Computed values

Crystal, Space group, Case, Method, Remark, Result, expt.
trigonal TiSi3C4, "P3m1, trigonal", +0.8% [1-100] uniaxial strain, PBEsol on HSE06 bands+SOC, doubtful, "electron mobility at 300 K (mean over directions) 132.1 cm²/(V s); electron mobility at 300 K (along the stress) 196.5 cm²/(V s); electron mobility at 300 K (across the stress, on average) 99.90 cm²/(V s)", -
rhombohedral ordered Sr0.5Ca0.5S, "R-3m, rhombohedral", (10-10)-plane biaxial strain: +3%, PBEsol on HSE06 bands+SOC, -, "electron mobility at 300 K (mean over directions) 51.34 cm²/(V s); electron mobility at 300 K (in the strained plane, on average) 51.48 cm²/(V s); electron mobility at 300 K (normal to the strained plane) 51.07 cm²/(V s)", -
trigonal Ge2Si, "P-3m1, trigonal", (0001)-plane biaxial strain: -1.5%, PBEsol on HSE06 bands+SOC, doubtful, "electron mobility at 300 K (mean over directions) 984.3 cm²/(V s); electron mobility at 300 K (in the strained plane, on average) 925.4 cm²/(V s); hole mobility at 300 K (mean over directions) 6984 cm²/(V s); hole mobility at 300 K (in the strained plane, on average) 9722 cm²/(V s); hole mobility at 300 K (normal to the strained plane) 1508 cm²/(V s)", -
wurtzite GaN, P63mc, -, PBEsol on HSE06 bands+SOC, -, "electron mobility at 300 K (mean over directions) 1764 cm²/(V s); electron mobility at 300 K (in the basal plane) 1815 cm²/(V s); electron mobility at 300 K (along c) 1663 cm²/(V s); electron mobility at 300 K (along the stress) 1815 cm²/(V s); electron mobility at 300 K (across the stress, on average) 1739 cm²/(V s); hole mobility at 300 K (mean over directions) 62.24 cm²/(V s)", "electron mobility 1250 cm²/(V s) (wurtzite, bulk), electron mobility 0.1 m²/(V s), or 1000 cm²/(V s) (wurtzite, 300 K), electron mobility 1000 cm²/(V s) (wurtzite), hole mobility 10 cm²/(V s) (hexagonal, 300 K)"
hexagonal KZnP, "P6_3/mmc, hexagonal", -, PBEsol on HSE06 bands+SOC, -, electron mobility at 300 K (mean over directions) 375.0 cm²/(V s); electron mobility at 300 K (in the basal plane) 433.6 cm²/(V s); electron mobility at 300 K (along c) 257.9 cm²/(V s); hole mobility at 300 K (mean over directions) 59.67 cm²/(V s); hole mobility at 300 K (in the basal plane) 86.24 cm²/(V s); hole mobility at 300 K (along c) 6.522 cm²/(V s), -
zinc-blende InP, F-43m, +3.6% shear strain between [110] and [001], PBEsol on HSE06 bands+SOC, -, electron mobility at 300 K (mean over directions) 4010 cm²/(V s); hole mobility at 300 K (mean over directions) 308.3 cm²/(V s), "unstrained InP (F-43m): hole mobility 200 cm²/(V s) (300 K, handbook's upper value for pure samples); unstrained InP (sphalerite, F-43m): electron mobility 4600 cm²/(V s) (298 K)"
CsLiZnSe2, I-4m2, -, PBEsol on HSE06 bands+SOC, doubtful, electron mobility at 300 K (mean over directions) 136.3 cm²/(V s); electron mobility at 300 K (in the basal plane) 147.4 cm²/(V s); electron mobility at 300 K (along c) 114.2 cm²/(V s), -
trigonal Ga2AlP3, "P3m1, trigonal", (0001)-plane biaxial strain: +1%, PBEsol on HSE06 bands+SOC, -, "electron mobility at 300 K (mean over directions) 291.4 cm²/(V s); electron mobility at 300 K (in the strained plane, on average) 323.3 cm²/(V s); electron mobility at 300 K (normal to the strained plane) 227.7 cm²/(V s); hole mobility at 300 K (mean over directions) 269.9 cm²/(V s); hole mobility at 300 K (in the strained plane, on average) 116.0 cm²/(V s); hole mobility at 300 K (normal to the strained plane) 577.7 cm²/(V s)", -
Mg2Si, Fm-3m, +2% biaxial strain in the (110) plane, PBEsol on HSE06 bands+SOC, -, "electron mobility at 300 K (mean over directions) 424.6 cm²/(V s); electron mobility at 300 K (in the strained plane, on average) 513.1 cm²/(V s); electron mobility at 300 K (normal to the strained plane) 247.7 cm²/(V s); hole mobility at 300 K (mean over directions) 269.1 cm²/(V s); hole mobility at 300 K (in the strained plane, on average) 123.9 cm²/(V s); hole mobility at 300 K (normal to the strained plane) 559.4 cm²/(V s)", "unstrained Mg2Si (Fm-3m): electron mobility 405 cm²/(V s) (300 K), hole mobility 65 cm²/(V s) (300 K, Hall mobility)"
3R-MoSe2, R3m, +0.75% uniaxial strain along [11-20], PBEsol on HSE06 bands+SOC, -, "electron mobility at 300 K (mean over directions) 122.1 cm²/(V s); electron mobility at 300 K (along the stress) 116.4 cm²/(V s); electron mobility at 300 K (across the stress, on average) 125.0 cm²/(V s); hole mobility at 300 K (mean over directions) 193.6 cm²/(V s); hole mobility at 300 K (along the stress) 243.6 cm²/(V s)", "MoSe2 (P63/mmc): electron mobility 15 cm²/(V s) (298 K, n-type)"
B1 AlN, -, -, PBEsol on HSE06 bands+SOC, -, electron mobility at 300 K (mean over directions) 817.3 cm²/(V s); hole mobility at 300 K (mean over directions) 71.17 cm²/(V s), "AlN (P63mc): electron mobility 426 cm²/(V s); AlN (wurtzite, P63mc): hole mobility 14 cm²/(V s) (highest value)"
tetragonal ordered In0.25Ga0.25Al0.5P, "P-4m2, tetragonal", -, PBEsol on HSE06 bands+SOC, -, electron mobility at 300 K (mean over directions) 301.4 cm²/(V s); electron mobility at 300 K (in the basal plane) 242.7 cm²/(V s); electron mobility at 300 K (along c) 418.8 cm²/(V s); hole mobility at 300 K (mean over directions) 177.0 cm²/(V s); hole mobility at 300 K (in the basal plane) 184.7 cm²/(V s); hole mobility at 300 K (along c) 161.6 cm²/(V s), -
tetragonal In2BP3, "I-4m2, tetragonal", (001)-plane biaxial strain: -0.5%, PBEsol on HSE06 bands+SOC, -, "electron mobility at 300 K (mean over directions) 163.1 cm²/(V s); electron mobility at 300 K (in the strained plane, on average) 202.2 cm²/(V s); electron mobility at 300 K (normal to the strained plane) 84.98 cm²/(V s); hole mobility at 300 K (mean over directions) 283.6 cm²/(V s); hole mobility at 300 K (in the strained plane, on average) 283.1 cm²/(V s); hole mobility at 300 K (normal to the strained plane) 284.7 cm²/(V s)", -
tetragonal InAl2NP2, "I-4m2, tetragonal", -3% [001] uniaxial strain, PBEsol on HSE06 bands+SOC, -, "electron mobility at 300 K (mean over directions) 1590 cm²/(V s); electron mobility at 300 K (along the stress) 2098 cm²/(V s); electron mobility at 300 K (across the stress, on average) 1337 cm²/(V s); hole mobility at 300 K (mean over directions) 147.8 cm²/(V s); hole mobility at 300 K (along the stress) 92.51 cm²/(V s); hole mobility at 300 K (across the stress, on average) 175.4 cm²/(V s)", -
In2GaP3, I-4m2, at 2 GPa, PBEsol on HSE06 bands+SOC, -, electron mobility at 300 K (mean over directions) 2857 cm²/(V s); electron mobility at 300 K (in the basal plane) 2967 cm²/(V s); electron mobility at 300 K (along c) 2638 cm²/(V s); hole mobility at 300 K (mean over directions) 277.6 cm²/(V s); hole mobility at 300 K (in the basal plane) 293.8 cm²/(V s); hole mobility at 300 K (along c) 245.4 cm²/(V s), -
trigonal ordered AlAs0.5Sb0.5, "P3m1, trigonal", under 1.5 GPa pressure, PBEsol on HSE06 bands+SOC, -, electron mobility at 300 K (mean over directions) 2961 cm²/(V s); electron mobility at 300 K (in the basal plane) 3233 cm²/(V s); electron mobility at 300 K (along c) 2417 cm²/(V s); hole mobility at 300 K (mean over directions) 681.1 cm²/(V s); hole mobility at 300 K (in the basal plane) 931.2 cm²/(V s); hole mobility at 300 K (along c) 180.8 cm²/(V s), -
orthorhombic Ga2SSe2, "Imm2, orthorhombic", -, PBEsol on HSE06 bands+SOC, -, "electron mobility at 300 K (mean over directions) 358.5 cm²/(V s); electron mobility at 300 K (in the strained plane, on average) 359.1 cm²/(V s); electron mobility at 300 K (normal to the strained plane) 357.3 cm²/(V s); hole mobility at 300 K (mean over directions) 12.99 cm²/(V s); hole mobility at 300 K (in the strained plane, on average) 14.65 cm²/(V s); hole mobility at 300 K (normal to the strained plane) 9.656 cm²/(V s)", -
tetragonal Ga2AlP2As, "I-4m2, tetragonal", (001)-plane biaxial strain: -1.5%, PBEsol on HSE06 bands+SOC, -, "electron mobility at 300 K (mean over directions) 370.2 cm²/(V s); electron mobility at 300 K (in the strained plane, on average) 318.3 cm²/(V s); electron mobility at 300 K (normal to the strained plane) 474.0 cm²/(V s); hole mobility at 300 K (mean over directions) 414.6 cm²/(V s); hole mobility at 300 K (in the strained plane, on average) 458.7 cm²/(V s); hole mobility at 300 K (normal to the strained plane) 326.5 cm²/(V s)", -
rhombohedral ordered Mg0.75Zn0.25O, "R-3m, rhombohedral", -0.5% [0001] uniaxial strain, PBEsol on HSE06 bands+SOC, -, "electron mobility at 300 K (mean over directions) 191.8 cm²/(V s); electron mobility at 300 K (along the stress) 196.3 cm²/(V s); electron mobility at 300 K (across the stress, on average) 189.6 cm²/(V s)", -
orthorhombic YSc2InN4, "Pmmm, orthorhombic", (010)-plane biaxial strain: +0.75%, PBEsol on HSE06 bands+SOC, -, "electron mobility at 300 K (mean over directions) 163.7 cm²/(V s); electron mobility at 300 K (in the strained plane, on average) 221.8 cm²/(V s); electron mobility at 300 K (normal to the strained plane) 47.58 cm²/(V s)", -
cubic RbK2P, "Fm-3m, cubic", -, PBEsol on HSE06 bands+SOC, -, electron mobility at 300 K (mean over directions) 157.5 cm²/(V s), -
rhombohedral ordered Mg0.5Zn0.5Se0.5Te0.5, "R3m, rhombohedral", (0001)-plane biaxial strain: -1.6%, PBEsol on HSE06 bands+SOC, -, "electron mobility at 300 K (mean over directions) 576.6 cm²/(V s); electron mobility at 300 K (in the strained plane, on average) 566.5 cm²/(V s); electron mobility at 300 K (normal to the strained plane) 596.8 cm²/(V s); hole mobility at 300 K (mean over directions) 116.7 cm²/(V s); hole mobility at 300 K (in the strained plane, on average) 169.4 cm²/(V s); hole mobility at 300 K (normal to the strained plane) 11.31 cm²/(V s)", -
ZrSiC2, P3m1, +1.2% biaxial strain in the (0001) plane, PBEsol on HSE06 bands+SOC, -, "electron mobility at 300 K (mean over directions) 603.1 cm²/(V s); electron mobility at 300 K (in the strained plane, on average) 898.1 cm²/(V s); electron mobility at 300 K (normal to the strained plane) 13.12 cm²/(V s); hole mobility at 300 K (mean over directions) 383.6 cm²/(V s); hole mobility at 300 K (in the strained plane, on average) 536.4 cm²/(V s)", -
tetragonal BeO, "P4_2/mnm, tetragonal", +1% [001] uniaxial strain, PBEsol on HSE06 bands+SOC, -, "electron mobility at 300 K (mean over directions) 432.1 cm²/(V s); electron mobility at 300 K (along the stress) 489.1 cm²/(V s); electron mobility at 300 K (across the stress, on average) 403.7 cm²/(V s)", -
hexagonal K3Sb, -, -, PBEsol on HSE06 bands+SOC, -, electron mobility at 300 K (mean over directions) 270.4 cm²/(V s); electron mobility at 300 K (in the basal plane) 256.4 cm²/(V s); electron mobility at 300 K (along c) 298.6 cm²/(V s), -
tetragonal ordered Zr0.5Ti0.5PtSi, "P-4m2, tetragonal", (001)-plane biaxial strain: -4.5%, PBEsol on HSE06 bands+SOC, -, "electron mobility at 300 K (mean over directions) 287.1 cm²/(V s); electron mobility at 300 K (in the strained plane, on average) 343.4 cm²/(V s); electron mobility at 300 K (normal to the strained plane) 174.6 cm²/(V s); hole mobility at 300 K (mean over directions) 236.8 cm²/(V s); hole mobility at 300 K (in the strained plane, on average) 260.6 cm²/(V s); hole mobility at 300 K (normal to the strained plane) 189.2 cm²/(V s)", -
α-AgAlO2, -, (0001)-plane biaxial strain: +1%, PBEsol on HSE06 bands+SOC, -, "electron mobility at 300 K (mean over directions) 113.0 cm²/(V s); electron mobility at 300 K (in the strained plane, on average) 69.38 cm²/(V s); electron mobility at 300 K (normal to the strained plane) 200.1 cm²/(V s)", -
trigonal ZnHfN2, "P3m1, trigonal", -, PBEsol on HSE06 bands+SOC, -, electron mobility at 300 K (mean over directions) 27.11 cm²/(V s); electron mobility at 300 K (in the basal plane) 33.43 cm²/(V s); electron mobility at 300 K (along c) 14.45 cm²/(V s); hole mobility at 300 K (mean over directions) 126.0 cm²/(V s); hole mobility at 300 K (in the basal plane) 158.4 cm²/(V s); hole mobility at 300 K (along c) 61.29 cm²/(V s), -
cubic RbNa2P, "Fm-3m, cubic", -, PBEsol on HSE06 bands+SOC, -, electron mobility at 300 K (mean over directions) 271.4 cm²/(V s), -
Al3AsSb2, I-4m2, -3.6% biaxial strain in the (001) plane, PBEsol on HSE06 bands+SOC, -, "electron mobility at 300 K (mean over directions) 429.6 cm²/(V s); electron mobility at 300 K (in the strained plane, on average) 357.4 cm²/(V s); electron mobility at 300 K (normal to the strained plane) 573.9 cm²/(V s); hole mobility at 300 K (mean over directions) 1328 cm²/(V s); hole mobility at 300 K (in the strained plane, on average) 1573 cm²/(V s); hole mobility at 300 K (normal to the strained plane) 837.5 cm²/(V s)", -
tetragonal ordered CdS0.5Se0.5, "P-4m2, tetragonal", (110)-plane biaxial strain: +4.5%, PBEsol on HSE06 bands+SOC, doubtful, "electron mobility at 300 K (mean over directions) 530.0 cm²/(V s); electron mobility at 300 K (in the strained plane, on average) 532.3 cm²/(V s); electron mobility at 300 K (normal to the strained plane) 525.4 cm²/(V s); hole mobility at 300 K (mean over directions) 66.62 cm²/(V s); hole mobility at 300 K (in the strained plane, on average) 49.02 cm²/(V s); hole mobility at 300 K (normal to the strained plane) 101.8 cm²/(V s)", -
alpha-AgGaO2, "R-3m, rhombohedral", (0001)-plane biaxial strain: -1%, PBEsol on HSE06 bands+SOC, -, "electron mobility at 300 K (mean over directions) 244.8 cm²/(V s); electron mobility at 300 K (in the strained plane, on average) 183.9 cm²/(V s); electron mobility at 300 K (normal to the strained plane) 366.8 cm²/(V s); hole mobility at 300 K (mean over directions) 31.99 cm²/(V s); hole mobility at 300 K (in the strained plane, on average) 32.37 cm²/(V s); hole mobility at 300 K (normal to the strained plane) 31.23 cm²/(V s)", -